ZrIr2Ga (I4/mmm) | r2SCAN+SOC | density of states within about 0.2 eV of the Fermi energy: 0.255 states/eV per atom | mean magnitude of the group velocity on the Fermi surface: 7.954 10⁵ m/s
zirconium disulfide (ZrS2) (I4/m) | PET-OMat-S (machine-learned potential) | volume: 27.3 Å³ per atom
RhNi2Ag3 (P4/mmm) | r2SCAN | magnetic moment: 0.29 μB/atom
KBiSSe (R3m) | DSH | computed lowest direct bandgap: 2.548 eV
K2ScTlI6 (R3) | PET-OMAD-S (machine-learned potential) | elastic stiffness coefficient c44: 6.47 GPa | ν_VRH: 0.354 | longitudinal wave velocity of the polycrystalline aggregate: 2.020 km s⁻¹ | transverse acoustic velocity vT in polycrystalline form: 0.960 km s⁻¹ | elastic Debye temperature θD: 91.84 K
Ti4AsN2S (P-6m2) | HSE12s | computed band gap Eg: 0.00 eV
CsNaCdS2 (I-4m2) | HSE06 | elastic Debye temperature θD: 180.4 K
SrBaO4 (C2), fixed SrCaO4 cell | HSE06 | computed band gap Eg: 4.33 eV
Ti2Ni3Al (P4/mmm), on the lattice of Ti2Ru3Al | PET-OMat-S (machine-learned potential) | lowest optical-branch frequency at the BZ center (negative for an imaginary mode): 41.70 1/cm
KNaZn2Sb2 (P-3m1) | r2SCAN | ρ_calc: 4.254 g/cc | average nearest-neighbour interatomic distance: 2.905 Å | lattice parameter a: 4.500 Å | lattice constant c: 9.713 Å | average distance from the Sb site to its 3 nearest neighbors: 2.603 Å
AlB2P2Sb (P3m1) | PET-MAD-S 1.6 (machine-learned potential) (remark: without LO-TO splitting) | highest phonon wavenumber at q = 0 (without LO–TO splitting): 721 1/cm
BeZn2STe2 (P6_3mc) | PET-OMAD-S (machine-learned potential) | volume: 23.1 Å³ per atom
SrMgGa2 (Fm-3m) | PBEsol | longitudinal wave velocity of the polycrystalline aggregate: 3.549 km s⁻¹ | transverse acoustic velocity vT in polycrystalline form: 1.672 km s⁻¹ | elastic Debye temperature θD: 197.5 K
WMo3Se8 (P-6m2) | HSE06+D3(BJ) | volume: 18.9 Å³ per atom
CrGa2S4 (P-3m1), +1.5% (0001) biaxial strain | LDA | density of states within about 0.2 eV of the Fermi energy: 0.595 states/eV per atom | spin polarisation in the vicinity of the Fermi level: 53.84 % | maximum local spin moment: 2.954 μ_B
rhombohedral perovskite potassium niobate, -2% (0001) biaxial strain | r2SCAN | volume: 12.6 Å³ per atom [measured: unstrained KNbO3 (P4mm): volume = 12.98 Å³/atom (diffraction)]
Nb2CuC (R-3m) | HSE06 | computed band gap Eg: 0.00 eV
Y2Sc2Si2N (I4/mmm) | LDA | density of states within about 0.2 eV of the Fermi energy: 0.765 states/eV per atom
Sb4Si3GeS4 (I-42m) | TM | density of states within about 0.4 eV of the Fermi energy: 0.448 states/eV per atom
TaTi2SiC4 (P3m1), -2.4% [0001] uniaxial strain | OFR2 | density of states within about 0.2 eV of the Fermi energy: 0.257 states/eV per atom | strain energy: 4.761 meV atom⁻¹ | uniaxial stress σ (positive in tension): -4.611 GPa
In5Al2As5Bi2 (R3m) | r2SCAN (remark: without LO-TO splitting) | highest phonon wavenumber at q = 0 (without LO–TO splitting): 356 1/cm
Zr2CuSn (P4/mmm) | optPBE-vdW | density of states within about 0.2 eV of the Fermi energy: 0.837 states/eV per atom | mean magnitude of the group velocity on the Fermi surface: 3.460 10⁵ m/s
CsRb2I3 (P-3m1) | LDA | elastic stiffness coefficient c13: 14.61 GPa | elastic stiffness coefficient c33: 18.48 GPa | elastic stiffness coefficient c44: 13.40 GPa | ν_VRH: 0.335 | longitudinal wave velocity of the polycrystalline aggregate: 2.418 km s⁻¹ | transverse acoustic velocity vT in polycrystalline form: 1.205 km s⁻¹
In3GaAs2Sb2 (Pmm2) | PET-OMAD-S (machine-learned potential) | bulk modulus B0: 48 GPa